Computed values

- MnFeAl4 (P4/mmm): r2SCAN density of electronic states g(E) within roughly 0.4 eV on either side of the Fermi level 0.283 states/eV per atom, spin polarisation in the vicinity of the Fermi level -42.20 %, max. atomic spin moment ms 2.952 μB
- LaZnGe (P-6m2): LDA density of electronic states g(E) within roughly 0.4 eV on either side of the Fermi level 0.657 states/eV per atom
- In2Ga4AsP3Bi2 (C2): r2SCAN density of electronic states g(E) within roughly 0.4 eV on either side of the Fermi level 0.075 states/eV per atom, maximum zone-centre vibrational frequency of the computational cell 326.0 cm⁻¹
- Mg6La4CuAg (Fmm2): HSE03 density of electronic states g(E) within roughly 0.4 eV on either side of the Fermi level 0.735 states/eV per atom, mixing energy relative to Mg3La2Ag and Mg3La2Cu in the Pmm2 structure 1.501 meV per atom
- eta-trimanganese dinitride, +3% biaxial strain in (001), no Poisson relaxation: AM05 density of electronic states g(E) within roughly 0.4 eV on either side of the Fermi level 0.458 states/eV per atom, max. atomic spin moment ms 3.345 μB [observed: unstrained Mn3N2 (I4/mmm): ordered moment = 3.4 μB (for Mn, 11 K, neutron powder diffraction)]
- Ti6Mo2CuNi3 (I4mm): MS-B86bl density of electronic states g(E) within roughly 0.4 eV on either side of the Fermi level 1.052 states/eV per atom
- ordered Ta1.5Nb0.5VN3 (P-6): r2SCAN density of electronic states g(E) within roughly 0.4 eV on either side of the Fermi level 0.227 states/eV per atom
- NbW4TiC6 (P-6m2): AM05 density of electronic states g(E) within roughly 0.4 eV on either side of the Fermi level 0.429 states/eV per atom, spin polarisation in the vicinity of the Fermi level 6.10 %, max. atomic spin moment ms 0.325 μB
- ZrCuSn (P-6m2), at the lattice parameters of ZrCuGa: rev-vdW-DF2 density of electronic states g(E) within roughly 0.4 eV on either side of the Fermi level 0.427 states/eV per atom
- Pd3Al (I4/mcm): LDA density of electronic states g(E) within roughly 0.4 eV on either side of the Fermi level 0.588 states/eV per atom
- In7Sn2 (P-31m): LDA (VWN) density of electronic states g(E) within roughly 0.4 eV on either side of the Fermi level 0.456 states/eV per atom
- VMoGe4 (C2/m): r2SCAN density of electronic states g(E) within roughly 0.4 eV on either side of the Fermi level 0.362 states/eV per atom, maximum zone-centre vibrational frequency of the computational cell 277.6 cm⁻¹
- LaNi2PN (Cmcm): LDA density of electronic states g(E) within roughly 0.4 eV on either side of the Fermi level 0.660 states/eV per atom
- Zn3Pt6CoNi2 (C2/m): PBEsol density of electronic states g(E) within roughly 0.4 eV on either side of the Fermi level 0.834 states/eV per atom, spin polarisation in the vicinity of the Fermi level -33.26 %, modulus of rigidity (Hill average) 85.77 GPa, E_VRH 228.0 GPa, max. atomic spin moment ms 1.891 μB, νH 0.329
- Y2IrAgC (P4/mmm): rMS-RPBEl density of electronic states g(E) within roughly 0.4 eV on either side of the Fermi level 0.335 states/eV per atom
- cupric molybdate-III, -1.5% (010) biaxial strain: LDA (remark: not the ground state) density of electronic states g(E) within roughly 0.4 eV on either side of the Fermi level 0.381 states/eV per atom, max. atomic spin moment ms 0.000 μB
- YCo2Ni2Sn (Cmmm): PBEsol density of electronic states g(E) within roughly 0.4 eV on either side of the Fermi level 1.220 states/eV per atom, spin polarisation in the vicinity of the Fermi level -35.72 %, modulus of rigidity (Hill average) 67.90 GPa, E_VRH 176.5 GPa, maximum zone-centre vibrational frequency of the computational cell 322.7 cm⁻¹, max. atomic spin moment ms 0.830 μB
- LaRhC2 (Amm2): HSE06 density of electronic states g(E) within roughly 0.4 eV on either side of the Fermi level 0.083 states/eV per atom
- CaCoAuGe2 (F222): r2SCAN density of electronic states g(E) within roughly 0.4 eV on either side of the Fermi level 0.418 states/eV per atom, spin polarisation in the vicinity of the Fermi level -13.11 %, max. atomic spin moment ms 1.660 μB
- Ni6In5Sn (R32): BLYP density of electronic states g(E) within roughly 0.4 eV on either side of the Fermi level 0.517 states/eV per atom
- W3Ta (R-3m): HSE06 density of electronic states g(E) within roughly 0.4 eV on either side of the Fermi level 0.324 states/eV per atom
- rutile VO2 (P42/mnm): GAM density of electronic states g(E) within roughly 0.4 eV on either side of the Fermi level 0.581 states/eV per atom, spin polarisation in the vicinity of the Fermi level 99.43 %, max. atomic spin moment ms 1.196 μB
- Ca4Ag3AuP4 (Imm2): LDA density of electronic states g(E) within roughly 0.4 eV on either side of the Fermi level 0.167 states/eV per atom
- Ti3Fe2Ni (P4/mmm): r2SCAN density of electronic states g(E) within roughly 0.4 eV on either side of the Fermi level 0.792 states/eV per atom, maximum zone-centre vibrational frequency of the computational cell 336.8 cm⁻¹